According to GGA-PBEsol, ordered Hg$_{0.4}$Cd$_{0.6}$Te (space group R3m) (biaxial ε$_∥$ = +2%, (11-20) plane) has a volume per atom of 35.1 A^3/atom.
At the r2SCAN+rVV10 level, C$_{10}$H$_4$N$_4$S$_4$ (space group P2$_1$/c) (P = 4 GPa) shows a volume per atom of 10.8 A^3/atom. Experimentally, C10H4N4S4 (P21/c) at ambient pressure has a volume of 13.06 Å³/atom (291 K, diffraction).
At the HSE level, IrBiS (space group P2$_1$3) (uniaxial strain ∥ [001]: -1.2%) shows a volume per atom of 19.2 A^3/atom.
At the HSE06+D3 level, HP1-silicon disulfide (space group P2$_1$/c) shows a volume per atom of 23.9 A^3/atom. Measurements on SiS2 (I-42d) find a volume of 21.34 Å³/atom (diffraction).